Crystal & Space group & System & lab value & Theory & Remark & Result \\
\hline
Nb2PdIn & I4/mmm & - & - & r2SCAN meta-GGA & - & mass per unit volume 9.62 g cm⁻³; cohesion energy 5.07 eV per atom; DOS at E$_{F}$ 0.635 per eV per atom \\
ZnAlON & Pca21 & - & - & r2SCAN meta-GGA & - & mass per unit volume 4.61 g cm⁻³; ΔE vs. competing phases 9 meV per atom; cohesion energy 4.86 eV per atom \\
hexagonal NaTl (sodium thallide) & P6$_{3}$/mmc, no. 194 & - & NaTl (Fd-3m): volume 25.97 Å³/atom (diffraction) & optB86b-vdW & - & atomic volume 30.1 Å³ per atom \\
monoclinic Ag$_{3}$BiTe$_{4}$ & C2/m, no. 12 & - & - & r2SCAN+rVV10 & - & atomic volume 27.2 Å³ per atom \\
monoclinic V$_{5}$C$_{2}$ & C2/c, no. 15 & He interstitial & - & r2SCAN meta-GGA & in a cell of 14 atoms & binding energy for single-He insertion -3.47 eV; effective volume of one added helium atom 14.9 Å^3 \\
tetragonal NaSrBi$_{2}$ & P4/nmm, no. 129 & - & - & r2SCAN+rVV10 & - & E$_{form}$ -0.59 eV per atom \\
monoclinic Sr$_{2}$Ho$_{3}$Te$_{6}$ & C2/m, no. 12 & - & - & r2SCAN meta-GGA & - & E$_{form}$ -1.78 eV per atom \\
orthorhombic Ca$_{3}$Cd$_{4}$Sn$_{4}$ & Immm, no. 71 & face: (0 0 1) & - & r2SCAN+rVV10 & - & proportion of the equilibrium crystal habit covered by {001} faces 2 % \\
orthorhombic Ga$_{2}$GeO$_{5}$ & Pnnm, no. 58 & - & - & HSE06 hybrid DFT & - & E$_{form}$ -1.87 eV per atom \\
calcium metagermanate perovskite & Pnma, no. 62 & Ni interstitial & - & the study of a defect (r2SCAN, against HSE06's band edges) & - & defect formation energy at mid-gap under the most favorable growth conditions 2.43 eV; midgap interstitial formation energy E$_{form}$ relative to the elemental phase 2.40 eV \\
Cu2CdSiS4 & Pmn21 & interstitial Cl & - & the study of a defect (r2SCAN, against HSE06's band edges) & - & defect formation energy at mid-gap under the most favorable growth conditions 3.33 eV; midgap interstitial formation energy E$_{form}$ relative to the elemental phase 1.86 eV \\
tetragonal Ba$_{2}$ZnF$_{6}$ & I4/mmm, no. 139 & - & - & r2SCAN meta-GGA & - & E$_{form}$ -3.66 eV per atom \\
monoclinic PbCu$_{2}$O$_{2}$ & C2/c, no. 15 & - & band gap 1.7 eV (powder, optical measurement) & HSE06 hybrid DFT & - & theoretical minimum direct band gap 1.66 eV; theoretical band gap in the presence of spin-orbit coupling 1.38 eV \\
tetragonal AgZn$_{2}$AlSe$_{4}$ (110) & I$\bar{4}$, no. 82 & - & - & r2SCAN meta-GGA & - & surface energy 0.55 J m-2 \\
orthorhombic MgFeGaO$_{4}$ & Imma, no. 74 & - & - & r2SCAN meta-GGA & - & bulk modulus 179 GPa \\
Ba2GaGeN & P21/m & - & volume 26.90 Å³/atom (diffraction) & r2SCAN meta-GGA & - & atomic volume 27.0 Å³ per atom \\